Compound  Space group  Case  Method  Remark  Result  lab value
TiWMoCo intermetallic  #44  -  RPA@PBEsol  doubtful: it includes the strain energy of another functional's geometry  energy of formation 0.0 eV per atom  -
CoRh$_{4}$ intermetallic  #87  at the lattice parameters of IrRh$_{4}$  PBEsol  -  transverse speed of sound in a polycrystal 3.358 km/s; elastic Debye temperature 464.8 K  -
ordered Mg$_{0.4}$Zn$_{0.6}$S$_{0.6}$Te$_{0.4}$  #160  -  PBEsol  -  mean electron mass 0.18 electron masses  -
Ag$_{13}$In$_{3}$ intermetallic  #38  uniaxially strained by +1% along [100]  BEEF-vdW  -  volume 20 Å³ per atom  -
LiScSeTe  #160  -  PBEsol  -  bulk modulus 27 GPa  -
C$_{5}$H$_{13}$O$_{3}$P  #14  -  HSE06+D3  -  theoretical smallest direct gap 6.593 eV  -
C$_{4}$H$_{15}$B$_{11}$Br$_{6}$Si  #2  -  PBEsol+D3  doubtful  hole mass (harmonic mean over directions) 2.637 m_e  -
TlHgSbBr$_{6}$  #149  -  PET-OMAD-S (machine-learned potential)  -  volume 35 Å³ per atom  -
In$_{3}$Al$_{3}$P$_{2}$As$_{4}$  #156  biaxially strained by +1.5% in the (0001) plane, cell otherwise fixed  PBEsol  -  theoretical smallest direct gap 0.423 eV  -
Ba2SrWO6  C2/m  -  MGGAC  -  theoretical smallest direct gap 3.679 eV  -
Ta4NbGa3  I4/mmm  -  MACE-MPA-0 (machine-learned potential)  -  lowest optical phonon at the zone centre (negative if imaginary) 63.41 cm⁻¹  -
Sr2SI2  P-3m1  -  PET-OMat-S+D3(BJ) (machine-learned potential)  -  energy of formation -2.1 eV per atom  -
scandium titanium phosphide Sc$_{8}$TiP$_{6}$  #148  1.5 GPa  r2SCAN  -  bulk modulus 79 GPa  -
tungsten titanium oxide WTi$_{2}$O$_{6}$  #162  -  r2SCAN  -  reflectance at 589 nm 5.461 %; refractive index at 589 nm 1.190; extinction coefficient at 589 nm 0.489; refractive index at 193 nm 1.648; extinction coefficient at 193 nm 1.129  -
cadmium indium sulfide CdIn$_{2}$S$_{4}$  #166  at the lattice parameters of CdBi$_{2}$S$_{4}$  SCAN0  -  theoretical band gap 2.5 eV  unstrained CdIn2S4 (Fd-3m): band gap = 2.2 eV (single crystal, 0 K, electrical measurements)
ordered Ba$_{2.5}$Sr$_{0.5}$Ti$_{2}$O$_{7}$  #38  uniaxially strained by +1% along [001]  r2SCAN  -  volume 14 Å³ per atom  -
CO$_{2}$  #167  1 GPa  mBEEF  -  theoretical band gap 7.4 eV  -
Ca$_{3}$SO$_{6}$  #148  -  PBEsol  -  static permittivity 16  -
BeZn3Se2Te2  Pmm2  -  r2SCAN  -  onset of strong absorption (10 per μm) 2.971 eV; reflectance at 589 nm 24.66 %; refractive index at 589 nm 2.971; extinction coefficient at 589 nm 0.053; refractive index at 193 nm 1.849; extinction coefficient at 193 nm 2.387  -
TaTiRu$_{2}$ intermetallic  #123  -  PET-OMat-S (machine-learned potential)  -  volume 15 Å³ per atom  -
Ni$_{3}$AgCu$_{2}$In$_{2}$ intermetallic  #160  -  r2SCAN+rVV10  doubtful: it includes the strain energy of another functional's geometry  energy of formation 0.0 eV per atom  -
In$_{5}$Ga$_{2}$NSb$_{6}$  #160  -  PET-OMat-S (machine-learned potential)  -  volume 32 Å³ per atom  -
Mn$_{8}$Co$_{10}$NiPd intermetallic  #139  under biaxial strain of +2.4% in the (001) plane  LDA  -  net moment 1.6 μB per atom  -
nickel silicide Ni$_{5}$Si  #189  -  r2SCAN  -  volume 10 Å³ per atom  -